Calculated properties

DFT-LDA run on B2 NiAl (Pm-3m), (110) surface, 18.2 Å film (remark: doubtful: it includes the strain energy of another functional's geometry) finished: γ_surf = 2.0 J m-2
r2SCAN meta-GGA run on δ′-NbN (P63/mmc), (10-10) surface, 10.2 Å film finished: work function = 3.8 eV; vs expt.: NbN (phase not stated): work function = 3.92 eV
DFT (PBEsol) run on rock-salt scandium monosulphide (Fm-3m, No. 225), (001) surface plane, 7.7 Å film finished: work function = 2.9 eV
DFT (PBEsol) run on NaCrSe2 (R-3m) finished: theoretical bandgap = 0.7 eV
DFT (PBEsol) run on InAlPSb (R3m, No. 160), beryllium substituting for aluminum (Be(Al)), 25% Be finished: theoretical widest gap in the density of states around E_F = 0.235 eV, theoretical ε(lowest unoccupied) − ε(highest occupied) = 0.000 eV
DFT (PBEsol) run on YFe2Si2 (I4/mmm), (100) surface, 3.9 Å film (remark: doubtful) finished: density of electronic states g(E) within roughly 0.2 eV on either side of the Fermi level = 1.403 states/eV per atom
DFT (PBE) run on HfRu, (110) film, about 9 Å thick, with Zr for the outermost Hf finished: average nearest-neighbour interatomic distance = 2.745 Å, z_max − z_min of the atomic positions = 6.967 Å, substituent–host nearest-neighbor distance in the film = 2.813 Å
DFT (PBE) run on Ca2MgCdF8 (Pmm2, No. 25) finished: mean bond length at the Mg site for 8-fold coordination = 2.235 Å
HSE03 run on Tl2AlInSe4 (I-42m, No. 121) finished: theoretical bandgap = 0.9 eV
r2SCAN meta-GGA run on GeSi2N4 (P21/m, No. 11), (010) surface plane, 4.4 Å film finished: conduction band minimum below the vacuum level = 5.1 eV
r2SCAN meta-GGA run on InGaP2 (Cm) (remark: doubtful) finished: electron effective mass m* = 0.25 m₀; vs expt.: InGaP2 (alloy, F-43m): electron mass = 0.092 m_e (film, optically detected cyclotron resonance)
HSEsol run on AgCuCl2 (P3m1, No. 156) finished: theoretical E_g^dir = 1.944 eV
LAK run on InAlN2 (Pna21), (100) surface, 14.4 Å film finished: theoretical bandgap = 1.4 eV; vs expt.: Al0.5In0.5N (alloy, wurtzite, P63mc): optical gap = 2.56 eV (film, sputtered on sapphire, degenerate n-type 10^20-10^21 cm-3, Burstein-Moss shifted)
HSEsol run on LiGaS2 (P3m1), neutral Ga vacancy, 36-atom cell (remark: doubtful) finished: net spin magnetization integrated over the cell = 3 μ_B
DFT (PBEsol) run on Bi3SbSe3Te3, neutral vacant tellurium site (Va(Te)) (next to 4 Bi and 2 Sb) in a sheet, 20-atom cell (remark: doubtful) finished: work function = 4.9 eV
DFT (PBEsol) run on cristobalite-type germanium oxide (P41212, No. 92) finished: average volume per atom = 15 Å³/atom; vs expt.: GeO2 (P42/mnm): volume = 9.20 Å³/atom (diffraction)